First-principles data

As measured, NbCo2Al (Fm-3m) has an ordered moment of 0.67 μB (for Co). SOGGA gives Heusler NbCo2Al (space group Fm-3m) a DOS within ~0.2 eV of E$_F$ of 0.362 states/eV per atom, a ⟨v$_F$⟩ of 3.030 10⁵ m/s, an electron spin polarization in an energy window around E$_F$ of 46.83 % and a maximum atom-resolved spin moment of 0.999 Bohr magnetons.
DFT (PBEsol) gives tetragonal O8 Ta1 Ti2 Zr1 (space group P422, #89) a V/N of 10.2 A^3/atom.
rev-vdW-DF2 predicts that rhombohedral Pb2 Se3 (space group R$\bar{3}$c, #167) (biaxially strained by +1% in the (0001) plane) has a V/N of 31.4 A^3/atom.
PBEsol+DMFT predicts that Sr2Rh2Ru (space group Immm) has a long-time d-shell moment in the paramagnet (maximum over sites) of 0.737 Bohr magnetons, an instantaneous d-shell moment (maximum over sites) of 1.643 Bohr magnetons and a quasiparticle mass enhancement of 1.606.
rev-vdW-DF2 gives trigonal Al2 Ca2 Te5 (space group P$\bar{3}$m1, #164) (biaxially strained by -1.6% in the (0001) plane) an E(ε) − E(0) of 3.733 meV per atom and an average in-plane normal stress (+ tensile, − compressive) of -1.150 GPa.
HSE06 hybrid DFT predicts that orthorhombic Ga1 S4 V1 (space group Pnc2, #30) has an enthalpy of formation of -0.52 eV/atom.
DFT (PBEsol) predicts that orthorhombic Al3 Ni3 Ru1 Ti1 (space group Amm2, #38) ([100] axis strained uniaxially by -0.8%) has a DOS within ~0.2 eV of E$_F$ of 0.630 states/eV per atom, an E(ε) − E(0) of 0.675 meV per atom and an applied uniaxial stress (σ > 0 for tension) of -1.895 GPa.
HSE06 hybrid DFT gives rhombohedral Bi1 Pb2 Se6 Ti1 (space group R$\bar{3}$, #148) (biaxially strained by -2% in the (0001) plane) a computed VBM–CBM gap of 0.00 eV.
optPBE-vdW gives orthorhombic Al1 Nb1 O4 (space group P2$_1$2$_1$2, #18) (biaxially strained by +0.5% in the (100) plane) an E(ε) − E(0) of 0.470 meV per atom and an average in-plane normal stress (+ tensile, − compressive) of 1.681 GPa.
HSE06 hybrid DFT predicts that orthorhombic Hf1 N4 Sc3 (space group Cmmm, #65) (-3% strain along [001], no Poisson relaxation) has a DOS within ~0.2 eV of E$_F$ of 0.110 states/eV per atom.
PBEsol+DMFT predicts that SrMnSi (space group P4/nmm) has a computed VBM–CBM gap of 0.00 eV.
r2SCAN meta-GGA gives orthorhombic Ga1 Ir1 (space group Pnma, #62) a unit cell dimension a of 6.133 Å, a unit-cell edge length b of 2.964 Å, a unit-cell parameter c of 6.531 Å, a mass density of 14.66 g/cm³, a mean nearest-neighbor separation of 2.542 Å and a shortest interatomic distance involving Ir of 2.542 Å.
HLE17 predicts that trigonal S3 Se2 Te1 Ti3 (space group P3m1, #156) (remark: doubtful: so small a gap may close between the k-points) has a computed VBM–CBM gap of 0.02 eV.
HSE06+BSE gives rhombohedral Cl2 F1 La1 (space group R3m, #160) ([1$\bar{1}$00] axis strained uniaxially by +1%) (remark: doubtful) an E$_b$^exc of the direct-exciton ground state of 1.411 eV, a first bright exciton energy E$_X$ of 4.716 eV and an index of refraction at 589 nm (excitons included) of 1.877.
MACE-MPA-0+D3(BJ) (machine-learned potential) gives tetragonal I1 Nd1 O1 (space group P4/nmm, #129) a V/N of 24.6 A^3/atom.
r2SCAN meta-GGA predicts that monoclinic Co3 Fe1 Si2 (space group C2/m, #12) (C2/m ordering, 41% unlike pairs) (remark: doubtful) has an enthalpy of formation of -0.26 eV/atom.
r²SCAN-L gives dry ice (CO$_2$) (at a pressure of 8 GPa) an electron effective mass m* of 1.21 m_0.
DFT (PBEsol) gives orthorhombic ordered La$_2$Y$_2$Sn$_{0.5}$Ge$_{1.5}$N (space group Amm2, #38) a DOS within ~0.4 eV of E$_F$ of 0.622 states/eV per atom.
DFT (PBEsol) predicts that Co6Al5Ga3 (space group Pm) has an enthalpy of formation of -0.44 eV/atom.
vdW-DF-cx gives cubic Al1 Ni4 W1 (space group F$\bar{4}$3m, #216) (with the lattice vectors of WMn$_4$Al) (remark: doubtful) a magnetic moment of 0.07 μB per atom.
DFT (PBEsol) predicts that orthorhombic Mg1 Pb3 S4 (space group Cmmm, #65) has a compression modulus of 63 GPa.
M11-L gives hexagonal As1 Li1 Zn1 (space group P6$_3$mc, #186) an electron effective mass m* of 0.22 m_0.
DFT (PBEsol) predicts that trigonal F6 In1 Mn1 V1 (space group P312, #149) ([11$\bar{2}$0] axis strained uniaxially by -2.4%) has a magnetic moment of 0.78 μB per atom.
SevenNet-0+D3(BJ) (machine-learned potential) gives orthorhombic Ga4 Ge1 Sb2 Te1 (space group Fmm2, #42) (atomic ordering with Fmm2 symmetry) a compression modulus of 41 GPa.
PET-OMat-S (machine-learned potential) predicts that trigonal Ac1 Co1 O6 Ru1 (space group P$\bar{3}$1c, #163) has a G$_{VRH}$ of 42.23 GPa, a Young's modulus (Voigt–Reuss–Hill average) of 114.1 GPa, a largest normal-mode wavenumber at the simulation cell's Brillouin-zone center of 669.7 1/cm, a relative energy vs. P312 ordering of -0.150 meV per atom, a Hill-averaged Poisson ratio of 0.351 and an isotropic aggregate V$_P$ of 5.258 km s⁻¹.
HSE06 hybrid DFT gives cubic B12 Y1 (space group Fm$\bar{3}$m, #225) a DOS within ~0.4 eV of E$_F$ of 0.062 states/eV per atom.
EAM (force field) gives cubic Ni7 Ta1 (space group Fm$\bar{3}$m, #225) ([110] axis strained uniaxially by -1.5%) a V/N of 11.4 A^3/atom.
HSE06 hybrid DFT predicts that cubic Au1 Mg1 Y2 (space group Fm$\bar{3}$m, #225) (remark: doubtful: it includes the strain energy of another functional's geometry) has an enthalpy of formation of -0.47 eV/atom.
HSE06+D3(BJ) gives monoclinic Hf1 Se6 Ti1 V1 (space group Cm, #8) (+3% strain along [010], no Poisson relaxation) a maximum atom-resolved spin moment of 1.755 Bohr magnetons.
r2SCAN meta-GGA predicts that rhombohedral Al3 Bi2 In4 P5 (space group R3m, #160) has a mass density of 6.137 g/cm³, a mean nearest-neighbor separation of 2.670 Å, a unit cell dimension a of 3.791 Å, a unit-cell parameter c of 72.60 Å and a mean distance between the Al site and its first-shell neighbors of 2.576 Å.
PET-MAD-S 1.6 (machine-learned potential) predicts that LaSc3As4Se4 (space group Pm) (+1.5% biaxial strain in the (010) plane) has an E(ε) − E(0) of 3.224 meV per atom and an average in-plane normal stress (+ tensile, − compressive) of 1.535 GPa.
r2SCAN meta-GGA predicts that cubic Co1 Hf1 Ni1 Zr1 (space group F$\bar{4}$3m, #216) (remark: doubtful: a missing or small moment may come from starting with too little spin, or none) has a DOS within ~0.2 eV of E$_F$ of 0.953 states/eV per atom, a ⟨v$_F$⟩ of 3.670 10⁵ m/s, a G$_{VRH}$ of 42.99 GPa, a Young's modulus (Voigt–Reuss–Hill average) of 118.4 GPa, an elastic stiffness c11 of 217.5 GPa and an elastic stiffness c12 of 133.0 GPa.